Benchmark for Li2Ba2Pb7(P4O13)2(P2O7)2 (P-1)

### Volume
| source | value | notes |
|---|---|---|
| DFT (r2SCAN) | 13.87 Å³/atom | calculated |
| measured | 13.95 Å³/atom | 296 K, diffraction |